Simulation summary

We ran DFT-PBE on a nanosheet of Al1 H1 O2 and found that its computed minimum direct band gap is 4.271 eV.
We ran SCAN on stannite CuZn2GaS4 and found that its computed minimum direct band gap is 1.750 eV.
When SiO2 (silica) in I4/mmm is calculated with HSE06@PBE, the computed minimum direct band gap is 7.099 eV. As measured, SiO2 (P42/mnm) has an optical gap of 8.75 eV (single crystal, 290 K, optical absorption threshold).
When ordered K1.5Rb0.5CrO4 in P-3m1 is calculated with DFT-HSE06 (remark: doubtful), the computed minimum direct band gap is 4.431 eV.
When ordered Mg0.5Zn0.5Se in R-3m (under 1.5 GPa pressure) is calculated with DFT-PBE, the computed minimum direct band gap is 0.645 eV.
We ran PBEsol0 on Cl1 Cu1 La1 N1 in R3m and found that its computed minimum direct band gap is 4.110 eV.
We ran DFT-HSE06 on Ge4 N8 Si1 Zr1 in C2/m and found that its computed minimum direct band gap is 2.015 eV.
We ran HSE06+D4 on In2GaPAs2 in Cm and found that its computed minimum direct band gap is 0.994 eV.
When a nanosheet of ordered MoS0.5Se1.5 is calculated with HSE06@PBE, the computed minimum direct band gap is 2.114 eV.
We ran vdW-DF-cx on orthorhombic magnesium germanium nitride (+3% isotropic strain within the (001) plane) and found that its computed minimum direct band gap is 2.333 eV. Measurements on MgGeN2 (Pna21) find a band gap of 4.28 eV (film, optical transmittance).
When CsSrF3 (cesium strontium fluoride) in Pm-3m (in the CsHgF3 lattice) is calculated with GW (G0W0 from PBE), the computed minimum direct band gap is 9.830 eV.
When ZnSiN2 in R-3m is calculated with DFT-PBEsol, the computed minimum direct band gap is 2.989 eV.
We ran HSE06@PBE on ordered In0.75Ga0.25P in Cm (uniaxial strain ∥ [001]: -1%) and found that its computed minimum direct band gap is 1.324 eV. Experiment gives In0.75Ga0.25P (P63mc) a band gap of 1.6 eV (nanostructure, 10 K, photoluminescence assigned to band-to-band emission).
When a nanosheet of GeSb2Te4 (GST124) is calculated with PW91, the computed minimum direct band gap is 0.828 eV.
When Al1 Bi3 O6 in R3 is calculated with HSE06@PBE, the computed minimum direct band gap is 3.588 eV.
We ran DFT-PBE on As1 Fe2 I1 Zr2 in R3m (under 10 GPa pressure) and found that its computed minimum direct band gap is 1.027 eV.